| crystal | space group | system | functional | remark | result | observed |
|---|---|---|---|---|---|---|
| Fe4Co3Pt | P4/mmm | - | PBE | doubtful: it includes the strain energy of another functional's geometry | heat of formation -0.07 eV per atom | - |
| rhombohedral BiLi$_2$NbO$_6$ | R-3, #148 | - | PET-OMat-S (machine-learned potential) | - | G$_{Hill}$ 69.89 GPa; Hill Young's modulus E$_H$ 175.6 GPa; second-order elastic constant C$_{11}$ 212.3 GPa; second-order elastic constant C$_{12}$ 54.74 GPa; second-order elastic constant C$_{13}$ 88.18 GPa; second-order elastic constant C$_{33}$ 196.0 GPa | - |
| monoclinic Ge$_6$Si$_5$Sn | Cm, #8 | - | MACE-MPA-0 (machine-learned potential) | - | heat of formation 0.05 eV per atom | - |
| hexagonal BSi$_2$Ti$_6$ | P-62m, #189 | - | r2SCAN | - | heat of formation -0.71 eV per atom | - |
| orthorhombic Al$_2$AsIn$_2$P$_3$ | Amm2, #38 | cell parameters taken from Ga$_2$Al$_2$P$_3$As | HSE06@PBE | - | calculated band gap E$_g$ 1.69 eV | - |
| monoclinic CoRu | Pm, #6 | biaxially strained by +1.5% in the (001) plane | AM05 | - | density of electronic states g(E) within roughly 0.2 eV on either side of the Fermi level 1.402 states/eV per atom; spin polarization near the Fermi level -10.96 %; maximum spin magnetic moment on a single atom 1.474 μ_B | - |
| AgAuS | Cmcm | - | optB88-vdW | doubtful: it relaxed to a cell whose proportions differ from the given one's by over 8% | atomic volume 19.9 A^3/atom | - |
| hexagonal CCaNa$_4$S | P-6m2, #187 | +1.5% shear, axes [11-20] and [0001] | PBEsol+D3 | doubtful | density of electronic states g(E) within roughly 0.2 eV on either side of the Fermi level 0.123 states/eV per atom | - |
| Mg2STe | Cm | - | PBEsol | - | heat of formation -1.07 eV per atom | - |
| monoclinic As$_2$Br$_2$GaTa | Pm, #6 | P = 1.5 GPa | rev-vdW-DF2 | - | calculated lowest direct band-gap energy E$_{dir}$ 0.649 eV | - |
| trigonal Cd$_2$STe$_2$Zn | P3m1, #156 | - | PBE | - | compression modulus 40 GPa | - |
| trigonal Au$_3$Bi$_3$In$_2$Sn | P3m1, #156 | biaxially strained by +3% in the (0001) plane | revPBE | - | density of electronic states g(E) within roughly 0.2 eV on either side of the Fermi level 0.465 states/eV per atom | - |
| orthorhombic Co$_3$Cu$_3$Sn$_2$ | Pmm2, #25 | - | PBEsol | - | heat of formation 0.04 eV per atom | - |
| trigonal CdS$_2$Zn | P3m1, #156 | [11-20] axis strained uniaxially by +1% | Stillinger-Weber (force field) | - | energy relative to the unstrained structure 0.759 meV per atom; uniaxial stress (tension positive) 1.101 GPa | - |
| tetragonal CuGaSi | P4/nmm, #129 | - | WC | - | density of electronic states g(E) within roughly 0.2 eV on either side of the Fermi level 0.294 states/eV per atom | - |
| tetragonal copper(II) oxide (CuO) | P4$_2$/mmc, #131 | P = 4 GPa | RPBE | - | atomic volume 11.4 A^3/atom | CuO (C2/c) at ambient pressure: volume 10.13 Å³/atom (diffraction) |
| AlNO4 | P21 | - | PBEsol | - | heat of formation -1.11 eV per atom | - |
| Cr3Si-type Nb$_3$Pt | - | biaxially strained by +1% in the (001) plane | r2SCAN | - | D$_{calc}$ 11.24 g/cm³; avg. NN distance r$_{NN}$ 2.665 Å; min. Pt–1NN distance 2.883 Å; distance from Pt to its farthest first-shell neighbor 2.917 Å; strain component in the direction normal to (001) -0.581 % | unstrained Nb3Pt (Pm-3n): density 11.5 g/cm³ |
| tetragonal BaCrSb$_2$ | I4/mmm, #139 | - | SCAN | not the ground state; doubtful: it includes the strain energy of another functional's geometry | heat of formation -0.65 eV per atom | - |
| cubic platinum (Pt) | Fm-3m, #225 | - | PBE | - | atomic volume 15.6 A^3/atom | volume 15.09 Å³/atom (diffraction) |
| rhombohedral Ga$_2$InO$_6$Sc | R3, #146 | - | PBEsol | doubtful | orientationally averaged effective hole mass (harmonic average) 1.924 mₑ | - |
| Mg3FeTe4 | P-4m2 | +1.2% biaxial strain in the (110) plane | MACE-MPA-0 (machine-learned potential) | - | atomic volume 33.2 A^3/atom | - |
| orthorhombic Mg$_3$Se$_4$Zn | Cmmm, #65 | - | HSE06 | - | calculated lowest direct band-gap energy E$_{dir}$ 1.569 eV | - |
| cubic vanadium mononitride (VN) | Fm-3m, #225 | cell parameters taken from NbN | PBEsol | - | magnetic moment 0.32 μ_B/atom | - |